Simulation summary

Task: estimate the DFT-PBEsol result for orthorhombic MgLa₂IrRh₂Ga₄ (I2₁2₁2₁).
Answer: mean atomic volume 19.1 A^3/atom

Q: What does DFT-PBEsol give for tetragonal ZrCo₄Ge₆ (I4̄2m)?
A: The mean atomic volume is 14.5 A^3/atom.

Q: What does DFT-r2SCAN give for orthorhombic VRh₂ (Pnma)?
A: The mean atomic volume is 13.6 A^3/atom.

Q: What does DFT-PBEsol give for antifluorite Mg2Ge (Fm-3m)?
A: The mean atomic volume is 21.5 A^3/atom.

Task: estimate the optPBE-vdW result for rhombohedral SrNbO₃ (R3̄m).
Answer: mean atomic volume 13.5 A^3/atom
Experimentally, SrNbO3 (Pnma) has a volume of 13.07 Å³/atom (diffraction).

Task: estimate the DFT-r2SCAN result for tetragonal Fe₅Co₄ (I4/mmm).
Answer: mean atomic volume 11.4 A^3/atom

Q: What does DFT-PBEsol give for orthorhombic Zr₂PtPdAl₂ (Amm2)?
A: The mean atomic volume is 16.8 A^3/atom.

Q: What does DFT-PBEsol give for Cs2Li2SiO4 (P-1)?
A: The mean atomic volume is 15.7 A^3/atom.